Simulation summary

We ran SevenNet-0 (machine-learned potential) on cubic perovskite SrTaO3 (space group Pm-3m) and found that its atomic volume is 13.5 A^3/atom.

We ran DFT-PBE on Cd4SSe3 (space group Cm) and found that its atomic volume is 28.9 A^3/atom.

We ran PET-OMAD-S (machine-learned potential) on SnPb3Se4 (space group Pm-3m) and found that its atomic volume is 27.9 A^3/atom.

When KMgZn3AsO3 (space group Amm2) is calculated with WC, the atomic volume is 16.7 A^3/atom.

We ran DFT (r2SCAN) on ZnBi2O6 (space group Pmn21) and found that its atomic volume is 13.3 A^3/atom.

When CuAg5GaSn (space group Amm2) is calculated with DFT-PBEsol, the atomic volume is 16.6 A^3/atom.

We ran r2SCAN+D3(BJ)-ATM on ScIn2AlO6 (space group Cm) and found that its atomic volume is 11.7 A^3/atom.

We ran PBE+D3(BJ) on BiSbSe2Te (space group R3m) and found that its atomic volume is 28.8 A^3/atom.

When In3P2Sb (space group I-4m2) is calculated with PET-OMAD-S+D3(BJ) (machine-learned potential), the atomic volume is 27.3 A^3/atom.

When Sr3Ca3Au2ZnHg (space group Amm2) is calculated with DFT-PBEsol, the atomic volume is 30.0 A^3/atom.

We ran MACE-MPA-0 (machine-learned potential) on Ti2SiGe (space group Cmmm) and found that its atomic volume is 15.3 A^3/atom.

When Cd4Mg3ZnTe8 (space group I-4m2) is calculated with DFT-PBEsol, the atomic volume is 32.8 A^3/atom.

Experiment gives Al (Fm-3m) a volume of 16.60 Å³/atom (diffraction). We ran DFT-PBE on aluminium (Al) and found that its atomic volume is 16.6 A^3/atom.

We ran PET-OMAD-S (machine-learned potential) on PtAu (space group P4/mmm) and found that its atomic volume is 15.9 A^3/atom.

We ran MACE-MPA-0 (machine-learned potential) on Hf2SnSiO8 (space group I-4m2) and found that its atomic volume is 12.3 A^3/atom.

We ran DFT-PBEsol on In2Ga2AlP5 (space group R3m) and found that its atomic volume is 22.2 A^3/atom.

When TiMo2 (space group P21/m) is calculated with EAM (force field), the atomic volume is 16.3 A^3/atom.

When Ti3VO8 (space group Cm) is calculated with DFT-PBE, the atomic volume is 12.1 A^3/atom.

When Ga2SbBi (space group I-42d) is calculated with PET-OMat-S+D3(BJ) (machine-learned potential), the atomic volume is 30.5 A^3/atom.

We ran PET-OMat-S (machine-learned potential) on Cs2SnBrCl5 (space group I4mm) and found that its atomic volume is 35.5 A^3/atom.

We ran rev-vdW-DF2 on GeBiSbTe4 (space group R3m) and found that its atomic volume is 31.9 A^3/atom.

In experiments on TiAl2 (Cmmm), the volume is 16.09 Å³/atom (diffraction). When TiAl2 (space group Cmmm) is calculated with PET-OMAD-S (machine-learned potential), the atomic volume is 15.6 A^3/atom.

When GeSi3 (space group Cm) is calculated with SevenNet-l3i5 (machine-learned potential), the atomic volume is 22.1 A^3/atom.

We ran DFT-PBE on K2TaNbO6 (space group Imm2) and found that its atomic volume is 13.2 A^3/atom.